Compound	Space group	Case	Theory	Remark	Result	measured
cotunnite (lead dichloride)	Pnma	(100) surface plane, 7.5 Å film	GGA-PBEsol	-	electron affinity χ 2.91 eV	-
CdZnO2	R3m	-	HSE	-	theoretical energy gap 1.36 eV	-
(001) Ta2NbC3 surface	Immm	4.8 Å film	RPBE	-	N(E) within ~0.2 eV of EF 0.630 states/eV per atom	-
(001) CrB-type strontium monosilicide surface	-	8.1 Å film	GGA-PBE	-	mean NN distance 2.829 Å; film thickness (nucleus to nucleus) 6.608 Å; minimum interatomic distance 2.392 Å	-
(11-20) YAl2Ge2 surface	P-3m1	8.5 Å film	revPBE	-	E_vac − EF 3.87 eV	-
YInAl2O6	Imm2	-	GGA-PBEsol	-	electron effective mass m* 0.38 mₑ	-
(110) AlScGaN3 surface	I4mm	8.6 Å film	vdW-DF	-	electron affinity χ 2.45 eV	-
HfSnO4	I41/amd	-	AM05	doubtful: it includes the strain energy of another functional's geometry	formation energy from the elements -2.33 eV per atom	-
Ga5AlSbP5	Cm	-	GGA-PBE	-	avg. distance from Sb to its 4 NNs 2.578 Å; avg. distance from P to its 4 NNs 2.409 Å	-
(11-20) BiYO3 surface	P3m1	3.8 Å film	HSE06@PBE	-	theoretical lowest direct band-gap energy E_dir 4.888 eV	BiYO3 (defective fluorite-type cubic, Fm-3m): smallest direct gap 3.6 eV (film, spectroscopic ellipsometry and optical transmission)
(11-20) rubidium hexafluoroarsenate surface	R-3	3.9 Å film	HSE03	-	theoretical energy gap 7.45 eV	-
Fe6AlAsN2	I-42m	-	r²SCAN	doubtful: it includes the strain energy of another functional's geometry	formation energy from the elements 0.01 eV per atom	-
tantalum(V) oxide	Pmmn	-	HSE06@PBE	-	theoretical lowest direct band-gap energy E_dir 4.626 eV	Ta2O5 (Amm2): band gap 4.0 eV (powder, diffuse reflectance)
(100) WMoSi4 surface	C2/m	11.7 Å film	DFT-LDA	-	E_vac − EF 4.65 eV	-
(11-20) aluminum nitride surface	-	4.7 Å film	GGA-PBE	-	theoretical energy gap 2.02 eV	bulk AlN (hexagonal, P63mc): band gap 6.28 eV (0 K)
In2SeS	P-6m2	antimony-on-selenium substitution, 25% Sb	HSE	doubtful	total spin magnetic moment of the cell 0.000 μB; maximum local spin moment 0.000 μB	-